crystal & space group & case & theory & result & observed \\
\hline
BiNiO4 & I41md & - & hybrid DFT (HSE06) & net magnetic moment 0.2 μB per atom & - \\
C₂N₂SeS₂ & Pnma, no. 62 & - & r²SCAN+rVV10 & net magnetic moment 0.0 μB per atom & - \\
MgB & Cmcm, no. 63 & - & RPA on RPBE's orbitals, for r²SCAN's lowest face & surface energy by the RPA 0.97 J/m² & - \\
FeRh₆In₃ & P2₁/m, no. 11 & - & DFT (r2SCAN) & density 10.95 g/cm³; energy above competing phases 73 meV/atom; cohesive energy 4.74 eV/atom; states at Fermi level 0.40 per eV per atom & - \\
AsSe & Pbcn, no. 60 & - & r²SCAN+D4 & volume 25 Å³ per atom & AsSe (P21/c): volume = 26.65 Å³/atom (diffraction) \\
ZrNb₅C₄ & C2/m, no. 12 & - & DFT-LDA & density 7.73 g/cm³; energy above competing phases 77 meV/atom; states at Fermi level 0.44 per eV per atom & - \\
Ce₃Zr₅O₁₆ & C222, no. 21 & (221)-oriented surface & DFT (r2SCAN) & surface energy 1.1 J/m² & - \\
InAlTe₃ & Cc, no. 9 & - & DD-r²SCANH with spin-orbit coupling & calculated band gap 1.6 eV & - \\
GeSe₂ & Fdd2, no. 43 & (110)-oriented surface & r²SCAN+rVV10 & semilocal electron affinity 4.15 eV; semilocal ionisation energy 5.98 eV & - \\
TaCo₂B₄ & Immm, no. 71 & (110)-oriented surface, ISPIN = 1 & DFT (r2SCAN) & work function 4.7 eV & - \\
Zr₈C₄O₃ & R-3m, no. 166 & - & DFT (r2SCAN) & density 6.78 g/cm³; energy above competing phases 15 meV/atom; cohesive energy 7.39 eV/atom; states at Fermi level 0.31 per eV per atom & - \\
AgInMo2O8 & C2/c & - & hybrid DFT (HSE06) & net magnetic moment 0.0 μB per atom & - \\
orthorhombic LaYO₃ & Pnma, no. 62 & face: (1 0 1) & r²SCAN+rVV10 & surface energy of the lowest termination of (101) 1.41 J/m² & - \\
LaAsTe & Pnma & - & the study of doping limits (r²SCAN+rVV10, against HSE06's band edges) & n-type doping limit below the conduction-band bottom -0.70 eV; p-type doping limit above the valence-band top -0.46 eV & - \\
CsCu₃S₂ & P-3m1, no. 164 & - & DFT (r2SCAN) & binding energy of a hydrogen-like donor 208.4 meV; orbital radius of a hydrogen-like donor 5.4 Å; static permittivity that screens a point charge 6.5 & - \\
Hf₂GeN & P6₃/mmc, no. 194 & (10-10)-oriented surface & DFT (r2SCAN) & surface energy 1.5 J/m² & - \\